Simulation summary

* Mn2Pd9Zn (P4/mmm): r²SCAN maximum spin moment within an atomic sphere 4.17 Bohr magnetons
* cubic gamma-brass Cr<sub>5</sub>Al<sub>8</sub>: r²SCAN maximum spin moment within an atomic sphere 2.85 Bohr magnetons
* Mn<sub>2</sub>GaC MAX phase: r²SCAN maximum spin moment within an atomic sphere 2.38 Bohr magnetons, avg. spin splitting (VBM − 1 eV to VBM) 0.035 eV, average spin splitting within 1 eV above the conduction band minimum 0.024 eV, max. current spin polarization P<sub>max</sub> 0.0 %, min E(other magnetic orders) − min E(altermagnetic orders) 12 meV per magnetic atom [lab value: Mn2GaC (P63/mmc): ordered moment 1.51 μB (film, 150 nm, for Mn, 300 K, neutron diffraction)]
* NbV2Mn3 (P4/mmm): r²SCAN maximum spin moment within an atomic sphere 2.94 Bohr magnetons
* Zr<sub>2</sub>FeP<sub>2</sub> (No. 12): r²SCAN maximum spin moment within an atomic sphere 1.44 Bohr magnetons
* Fr<sub>2</sub>AmCl<sub>8</sub> (No. 12): r2SCAN+rVV10 maximum spin moment within an atomic sphere 5.09 Bohr magnetons
* YFeF<sub>6</sub> (No. 225): r2SCAN+U maximum spin moment within an atomic sphere 4.13 Bohr magnetons
* RbNiNpSe3 (P21/m): r2SCAN+rVV10 maximum spin moment within an atomic sphere 3.41 Bohr magnetons